Calculations on MgBeZn2S4 (space group R3m) with HSE12 yield a calculated lowest direct bandgap of 4.317 eV.
In the lab, unstrained ScNbO4 (monoclinic wolframite-type, P2/c) shows a band gap of 4.8 eV (powder, UV-vis diffuse reflectance). Calculations on wolframite-type scandium orthoniobate (+2% uniaxial strain along [001], other dimensions held) with HISS yield a calculated lowest direct bandgap of 5.967 eV, an energy relative to the unstrained structure of 4.749 meV atom⁻¹ and an axial stress under uniaxial loading (tensile positive) of 6.598 GPa.
With HISS, we obtain for LiHgBiF6 (space group P3) a calculated lowest direct bandgap of 6.301 eV.
With DSH, we obtain for Zn5S3Te2 (space group C2) (-1.5% uniaxial strain along [010]) a calculated lowest direct bandgap of 2.912 eV.
With DFT-LDA, we obtain for Mg5CdS2Se2Te2 (space group P1) a calculated lowest direct bandgap of 1.759 eV.
Experimentally, SnO2 (P42/mnm) has a band gap of 3.6 eV (0 K). Calculations on anatase-type stannic oxide (space group I4_1/amd) with hybrid DFT (HSE06) yield a calculated lowest direct bandgap of 3.939 eV and a total-energy difference E − E_Pnma of -114.5 meV atom⁻¹.
With DFT (r2SCAN), we obtain for Cs2Mg2SnTe4 (space group C2/m) a calculated lowest direct bandgap of 1.690 eV.
Calculations on Li4AgCl5 (space group R3m) (-2% uniaxial strain along [1-100]) with HSE12s yield a calculated lowest direct bandgap of 4.391 eV.